First-principles data

crystal  symmetry  experiment  method  result
monoclinic Zn2ScO2(PO4)  C2/c  -  hybrid DFT (HSE06)  calculated smallest valence-to-conduction band separation at the same k-point 4.94 eV; calculated SOC-corrected band gap 4.94 eV
K3LaCe2Se6  C2/m  -  hybrid DFT (HSE06)  calculated smallest valence-to-conduction band separation at the same k-point 3.21 eV
cubic In7GeIrO8  F-43m  -  hybrid DFT (HSE06)  calculated smallest valence-to-conduction band separation at the same k-point 1.45 eV; calculated SOC-corrected band gap 1.28 eV; calculated minimum direct band gap with spin-orbit coupling 1.35 eV
orthorhombic Rb2PdMoS4  Fddd  -  hybrid DFT (HSE06)  calculated smallest valence-to-conduction band separation at the same k-point 1.58 eV; calculated SOC-corrected band gap 1.31 eV
rhombohedral Rb2SrAg2H6  R-3m  -  DFT (r2SCAN)  calculated smallest valence-to-conduction band separation at the same k-point 2.52 eV
tetragonal Cs2EuP4O12  I-4  -  hybrid DFT (HSE06)  calculated smallest valence-to-conduction band separation at the same k-point 3.18 eV
tetragonal Ba2YNbO6  I4/m  Ba2YNbO6 (Fm-3m): band gap = 3.8 eV (powder, diffuse reflectance)  hybrid DFT (HSE06)  calculated smallest valence-to-conduction band separation at the same k-point 4.60 eV; calculated SOC-corrected band gap 4.60 eV
triclinic C20H14ClNO3  P-1  -  hybrid DFT (HSE06)  calculated smallest valence-to-conduction band separation at the same k-point 3.38 eV; calculated SOC-corrected band gap 3.39 eV
Fe4OF6  P-1  -  r²SCAN+U  calculated smallest valence-to-conduction band separation at the same k-point 2.43 eV
orthorhombic NbO2F  Amm2  NbO2F (alloy, Pm-3m): band gap = 3.2 eV, band gap = 3.1 eV (diffuse reflectance)  hybrid DFT (HSE06)  calculated smallest valence-to-conduction band separation at the same k-point 3.57 eV; calculated SOC-corrected band gap 3.16 eV
orthorhombic Li5CrBr8  Cmmm  -  hybrid DFT (HSE06)  calculated smallest valence-to-conduction band separation at the same k-point 3.35 eV
KUO3I  P21/m  -  hybrid DFT (HSE06)  calculated smallest valence-to-conduction band separation at the same k-point 2.57 eV; calculated SOC-corrected band gap 2.00 eV; calculated minimum direct band gap with spin-orbit coupling 2.00 eV